First-principles data

Q: What does HISS give for the (100) surface of B3N2P in I-4m2 (5.5 Å film) (remark: doubtful: it includes the strain energy of another functional's geometry)?
A: The surface energy is 1.41 J/m².

Task: estimate the optPBE-vdW result for an arsenic-on-tellurium substitution (AsTe) (site 1 of 3) in tetragonal Cd<sub>5</sub>MgTe<sub>6</sub> in P-4m2 (site fraction 1/12) (remark: doubtful: it includes the strain energy of another functional's geometry).
Answer: substitution energy 1.50 eV

Q: What does r²SCAN give for monoclinic Mo<sub>4</sub>W<sub>2</sub>Ta(010) surface in Cm (6.3 Å thick)?
A: The mean distance to the nearest neighbour is 2.526 Å, the distance between the film's outermost nuclei is 4.886 Å and the shortest distance between two atoms is 2.454 Å.

Q: What does HSEsol give for a two-dimensional structure of orthorhombic BiSbSe<sub>3</sub> in Pmn2<sub>1</sub> (1L nanosheet) (remark: doubtful)?
A: The hole mass (harmonic mean over directions) is 0.519 m_e.

Q: What does LAK give for triclinic ordered Sn<sub>0.25</sub>Si<sub>0.75</sub>STe in P1?
A: The hole mass (harmonic mean over directions) is 1.455 m_e and the median energy of the optical transitions is 5.465 eV.

Task: estimate the LDA result for the (101) surface of Y3ScAg2 in P4/mmm (13.6 Å film).
Answer: density of states within about 0.2 eV of the Fermi level 1.330 states/eV per atom

Task: estimate the MACE-MPA-0 (machine-learned potential) result for a neutral Sr-on-Ca antisite (3-fold site) in Sr2Ca3Zn2 in P-1 (35-atom cell, from the pure elements).
Answer: formation energy 0.10 eV

Q: What does TM give for tetragonal PbSn<sub>5</sub>SiO<sub>8</sub> in P-4m2 (dopant pair: middle) (remark: doubtful: it includes the strain energy of another functional's geometry)?
A: The interaction energy of the pair (negative for attraction) is 0.039 eV.

As measured, Rb (Im-3m) has a volume of 88.56 Å³/atom (90 K, diffraction).
Task: estimate the GGA-PBEsol result for tetragonal rubidium (Rb) in I4/mmm.
Answer: volume 86.5 Å³ per atom

Q: What does r²SCAN give for a neutral silver monovacancy (VAg) in orthorhombic ZnAg<sub>2</sub>Ca<sub>3</sub> in Cmmm (24-atom host supercell)?
A: The mean outward shift of the defect site's first shell of neighbours is 0.002 Å and the largest shift of a host atom is 0.037 Å.

Q: What does SCAN+rVV10 give for the (010) surface of CdSiN2 in Pna21 (13.3 Å film)?
A: The calculated band gap is 1.77 eV.

Task: estimate the rVV10 result for Ti2PS2 in R-3m.
Answer: density of states within about 0.2 eV of the Fermi level 0.517 states/eV per atom, shear modulus (Hill average) 31.80 GPa, Young's modulus (Hill average) 80.06 GPa, elastic constant C11 155.0 GPa, elastic constant C12 41.38 GPa and elastic constant C13 21.36 GPa